DFT results

In the lab, unstrained TiSi2 (Fddd) shows a volume of 14.14 Å³/atom (diffraction). We ran HSE06 on C54-titanium disilicide (+1.2% [100] uniaxial strain) and found that its volume per atom is 14.0 Å3/atom. When BrFr₂I₄Li₃ (space group C2/m, monoclinic) is calculated with r2SCAN+D3(BJ)-ATM, the volume per atom is 37.5 Å3/atom. When Mg3Sc4Al (space group P4/mmm) is calculated with LDA, the volume per atom is 21.0 Å3/atom. We ran PBEsol on Ag₆AlZn (space group P6̄m2, hexagonal) and found that its volume per atom is 16.1 Å3/atom.